Task: estimate the DFT-PBEsol result for ordered HfSn0.5Ge0.5O4 (Immm).
Answer: mean separation ⟨d⟩ between tin and its 6 closest neighbors 2.074 Å

Task: estimate the DFT-PBE result for an ordered Sn0.5Ge0.5(110) slab (F-43m) (film thickness: 10.8 Å, termination: H).
Answer: surface formation energy with respect to the bulk and H2 molecules 0.433 J/m2

Task: estimate the HSE06@PBE result for an ordered Ge0.25Si0.75(010) slab (Imm2) (film thickness: 19.2 Å, termination: H).
Answer: electron affinity (EA) 3.61 eV

Q: What does DFT-PBE give for the V_Ir⁰ defect in intermetallic IrCo (R-3m) (biaxially strained by -1.5% in the (0001) plane ({111} in cubic notation), cell of 32 atoms) (remark: not the ground state)?
A: The average outward movement of the atoms coordinating the defect site is -0.047 Å and the largest displacement of a host atom is 0.059 Å.

Task: estimate the DFT-PBEsol result for the N_O defect in tausonite (SrTiO3) (4.17% N substitution).
Answer: cell length a 3.894 Å, average distance from the dopant site to its 2 nearest neighbors 1.953 Å and atomic volume change ΔΩ/Ω_0 0.544 %

Task: estimate the DFT-PBEsol result for the V_As⁰ defect in Mg2AsI (P3m1) (supercell size: 36 atoms).
Answer: average outward movement of the atoms coordinating the defect site -0.074 Å and largest displacement of a host atom 0.423 Å

Q: What does DFT (LDA) give for Ta2O5 (Cmmm)?
A: The cell length a is 3.802 Å, the length of lattice vector b is 12.90 Å and the c is 3.831 Å.

Q: What does DFT (LDA) give for AlSb (Cmcm)?
A: The atomic volume is 22.8 Å3/atom.
When AlSb (F-43m) is measured, the volume is 28.86 Å³/atom (diffraction).

Task: estimate the DFT-r2SCAN result for the Li_i⁰ defect in cubic WO3 (tungsten-rich, 32 atoms/cell) (remark: doubtful).
Answer: energy of formation -3.21 eV

Q: What does DFT-PBE give for K2PdAs2 (Cmcm)?
A: The atomic volume is 29.3 Å3/atom.

Task: estimate the DFT-PBEsol result for the Ga_In defect (7-fold site) in intermetallic Pt3In7 (Im-3m) (3.57% Ga substitution).
Answer: average DOS within approximately ±0.4 eV of the Fermi level 0.270 states/eV per atom

Task: estimate the DFT-PBE result for a two-dimensional (2D) nanosheet of ordered Hf0.5Zr0.5Te0.25Se0.75S.
Answer: ionisation energy 5.46 eV

Task: estimate the MACE-MPA-0 (machine-learned potential) result for Ti2GeO6 (C222) (remark: doubtful: the cell and its end members may not have kept one structure).
Answer: energy relative to the composition-weighted average of TiO2 and GeO2 in their P6222 forms -23.02 meV/atom

Task: estimate the DFT-PBEsol result for the Mo_V⁰ defect in vanadium molybdenum nitride VMo3N4 (P-3m1) (supercell size: 32 atoms).
Answer: average outward movement of the atoms coordinating the defect site 0.043 Å and largest displacement of a host atom 0.045 Å

Task: estimate the WC result for a hcp Cu(10-10) slab (P6_3/mmc) (13.1 Å slab) (remark: doubtful: it includes the strain energy of another functional's geometry).
Answer: E_surf 1.71 J/m2
Measurements on Cu (Fm-3m) find a mean surface energy of 1.6 J/m² (just below melting point, approximate).

Q: What does DFT-PBE give for Al substituting for Ge (4-fold site) in SnGe2N4 (R3m) (1 in 8)?
A: The theoretical maximum bandgap in the neighbourhood of the Fermi energy is 1.493 eV and the theoretical energy of the lowest unoccupied state relative to the highest occupied state is 0.000 eV.

Task: estimate the DFT-PBE result for the (001) face of yttrium tantalum oxide YTaO4 (P2_1/c) (7.5 Å slab).
Answer: mean NN distance 1.964 Å, film thickness measured between the outermost atomic centers 6.763 Å and minimum interatomic distance 1.849 Å

Q: What does DFT-PBE give for a chalcopyrite AgGaS2(110) slab (8.2 Å slab)?
A: The ionisation energy is 5.96 eV.

Task: estimate the DFT-PBE result for the V_Ti⁰ defect in zincblende TiC (titanium-rich, 32 atoms/cell) (remark: doubtful: it includes the strain energy of another functional's geometry).
Answer: energy of formation 8.11 eV

Q: What does PBE+D3(BJ) give for HfTaSe2Te2 (Pm)?
A: The mean interlayer distance is 6.356 Å.

Q: What does DFT (LDA) give for CdZn5Te3Se3 (Cm)?
A: The conduction-band effective mass is 0.08 m_0.

Q: What does LAK give for the (101) surface of TlGaTe2 (I4/mcm) (5.3 Å film)?
A: The theoretical E_gap is 1.09 eV.
When bulk TlGaTe2 (I4/mcm) is measured, the band gap is 0.84 eV (thermal gap from electrical transport).

Task: estimate the DFT-r2SCAN result for Au substituting for Pd (site 2 of 3) in Y3Pd4 (R-3) (1 in 16).
Answer: cell length a 13.24 Å, c 5.725 Å, average distance from the dopant site to its 8 nearest neighbors 2.979 Å and atomic volume change ΔΩ/Ω_0 0.596 %

Q: What does r²SCAN+D3(BJ) give for MoW2Se3Te3 (Cm)?
A: The ΔE_f is -0.38 eV atom⁻¹.

Task: estimate the HSE03 result for the (100) face of strontium zirconium tin oxide Sr2ZrSnO6 (P4/mbm) (8.7 Å slab).
Answer: theoretical min. direct gap 3.474 eV

Q: What does PBE+D3(BJ) give for the Bi_Se defect (next to 3 Mo) in tantalum molybdenum selenide TaMoSe4 (P-6m2) (1/16 substitution) (remark: doubtful)?
A: The average DOS within approximately ±0.4 eV of the Fermi level is 0.510 states/eV per atom.

Q: What does rev-vdW-DF2 give for a two-dimensional (2D) nanosheet of zirconium tin selenide ZrSn2Se6 (C2/m) (2-layer-thick film)?
A: The theoretical min. direct gap is 0.585 eV.

Task: estimate the optB88-vdW result for a sheet of Pt2SSe3 (P2/m) (1 layer).
Answer: electron affinity (EA) 4.72 eV

Q: What does DFT-HSE06 give for the Mg_Al defect in Ga2AlP2As (P3m1) (1/4 substitution) (remark: doubtful)?
A: The net magnetic moment of the simulation cell (spin only) is 0.000 μ_B and the maximum local spin moment is 0.000 μ_B.

Task: estimate the DFT-PBE result for a Pb2CGe(11-20) slab (R3m) (4.1 Å slab).
Answer: E_surf 0.36 J/m2

Task: estimate the HSE06@PBE result for the (11-20) face of indium gallium aluminum arsenide InGaAlAs3 (P3m1) (8.3 Å slab).
Answer: theoretical min. direct gap 1.763 eV

Q: What does MACE-MPA-0 (machine-learned potential) give for the Ga_Si defect (site 2 of 2) in ordered Ge0.25Si0.75O2 (Cmmm) (1/6 substitution)?
A: The ΔE_sub is 3.62 eV.